{"compound": "tetragonal As12HgSi6Zn5", "space_group": "#82", "method": "r2SCANh", "calculated band-gap energy (incl. SOC) [eV]": 1.80, "theoretical density [g/cm³]": 5.07, "decomposition energy (negative if stable) [meV atom⁻¹]": 10}
{"compound": "chalcopyrite-type LiN2P", "system": "carriers: holes", "method": "PBEsol, with the gap widened to HSE06's", "optical dielectric constant ε∞ with the gap opened to match HSE06": 3.8, "static dielectric constant with the band gap corrected to the HSE06 value": 8.7}
{"compound": "orthorhombic O4PtSn", "space_group": "#65", "method": "r2SCAN meta-GGA", "theoretical density [g/cm³]": 9.09, "decomposition energy (negative if stable) [meV atom⁻¹]": 27, "cohesive energy Ec [eV/atom]": 4.60}
{"compound": "orthorhombic CoO4S", "space_group": "#63", "method": "r2SCAN+U", "mean atomic volume [Å^3/atom]": 11.2, "experiment": "CoO4S (Pnma): volume 11.45 Å³/atom (diffraction)"}